When YGa$_2$Sc$_2$N$_5$ (space group I-4m2) is calculated with HSEsol, the calculated minimum direct band gap is 2.949 eV.
We ran revPBE on NiPd (space group P-3m1) (under biaxial strain of -3% in the (0001) plane, other dimensions fixed) and found that its magnetic moment is 0.48 Bohr magnetons per atom.
When Cs2Ba2Cl3Br3 (space group P-4m2) is calculated with PBE+D3 (remark: doubtful: it includes the strain energy of another functional's geometry), the formation energy is -2.43 eV atom⁻¹.
When LaYGa2O6 (space group R32) is calculated with PBE, the m$_e$* is 0.49 m₀.
When LiAsF$_6$ (space group R-3) (at the lattice parameters of LiPF$_6$) is calculated with r2SCAN (remark: doubtful), the harmonic mean of the directional hole effective masses is 6.434 m₀.
When ordered In$_{0.5}$Al$_{0.5}$Y$_2$N$_3$ (space group P3m1) is calculated with HSE06@PBE, the calculated minimum direct band gap is 2.317 eV.
We ran AM05 on wurtzite InSb (space group P6$_3$mc) (+2% isotropic strain within the (0001) plane) (remark: without LO-TO splitting) and found that its top zone-centre optical mode is 169 1/cm. When unstrained InSb (zincblende, F-43m) is measured, the highest zone-centre phonon is 179.6 cm⁻¹ (300 K, polarized micro-Raman).
When Li2BiNbO6 (space group R-3) (-1% biaxial strain in the (0001) plane) is calculated with PBE (remark: doubtful), the harmonic mean of the directional hole effective masses is 2.188 m₀.